Calculated properties

crystal  space group  case  theory  remark  volume [Å3/atom]  experimental value
HfSi4Ti2W  Pm  under uniaxial strain of +0.8% in the [100] direction  GGA-PBEsol  -  15.0  -
AlNbO4  P21/c  under 9 GPa pressure  GGA-PBEsol  -  9.1  -
MoS2Se2W  Pm  (001)-plane biaxial strain: -1%  GFN1-xTB (tight binding)  -  17.9  -
Ta3Nb3Si4  Amm2  -  GGA-PBE  -  16.0  -
InN3ScY  P3m1  -  GGA-PBEsol  -  12.7  -
NbO5W  I4mm  under 1.5 GPa pressure  GGA-PBEsol  -  18.1  -
AlMn  Pm-3m  -  RPBE  not the ground state  13.9  -
Fe  Fm-3m  -  GGA-PBE  -  10.3  Fe (Im-3m): volume = 11.78 Å³/atom (diffraction)
Fe2MnNi3  P4/mmm  (001)-plane biaxial strain: -1.6%  MEAM (force field)  -  11.3  -
Cd6S2SeTe3  P31m  -  r2SCAN+SOC  -  30.7  -
CoIr2RuSi8  P2/m  -  PET-OMAD-S (machine-learned potential)  -  14.4  -
ordered HgS0.5Te0.5  P3m1  under uniaxial strain of +1% in the [0001] direction  PET-OMat-S (machine-learned potential)  -  32.0  -
ordered GeS0.4Se0.6  C2/m  under 1.5 GPa pressure  GGA-PBE  -  21.0  -
HfPt3Si4  Pm  under uniaxial strain of +2.4% in the [100] direction  PET-MAD-S 1.6 (machine-learned potential)  -  16.1  -
rutile O2Sn  P42/mnm  under uniaxial strain of +1.5% in the [001] direction  DFT-LDA  -  11.8  unstrained O2Sn (P42/mnm): volume = 11.92 Å³/atom (diffraction)
AlSb  F-43m  -  PET-OMAD-S (machine-learned potential)  -  29.1  volume = 28.86 Å³/atom (diffraction)
Zr2TiC3  P-3m1  -  PET-MAD-S 1.6 (machine-learned potential)  -  12.2  -
ordered Si2.5Sn0.5C2  R3m  under 5 GPa pressure  GFN1-xTB (tight binding)  -  13.9  -
N3TaTi2  Immm  -  GGA-PBEsol  -  9.7  -
B2 AlRh  Pm-3m  -  GGA-PBEsol  -  13.3  -
MgO6Zn5  P3m1  -  PET-MAD-S 1.6 (machine-learned potential)  -  11.8  -
alpha-cristobalite O2Si  -  -  GGA-PBE  -  15.3  volume = 14.11 Å³/atom (10 K, diffraction)
NbS3SeSn  P3m1  -  PBE+D3(BJ)  -  21.3  -
Ga7P8Y  P3m1  -  GGA-PBEsol  -  21.2  -
HgMgSeTe  P4/mmm  -  GGA-PBEsol  -  24.4  -
CdGeMg  I-4m2  -  GGA-PBEsol  -  22.2  -
huntite-type B4Fe3LaO12  -  (0001)-plane biaxial strain: +1.5%  GGA-PBEsol  not the ground state  10.3  unstrained B4Fe3LaO12 (R32): volume = 10.09 Å³/atom (diffraction)
O3SnZn  R32  (0001)-plane biaxial strain: +2.4%  GGA-PBE  -  12.2  -
InTe  Fm-3m  -  AM05  -  29.8  volume = 29.22 Å³/atom (diffraction)
ZrNiC2  Pnma  -  GGA-PBE  -  10.0  -
CoGeIrSi  P21  under uniaxial strain of +2% in the [001] direction  GGA-PBEsol  -  12.8  -
Y11Mn4In9  Cmmm  -  GGA-PBE  -  24.7  -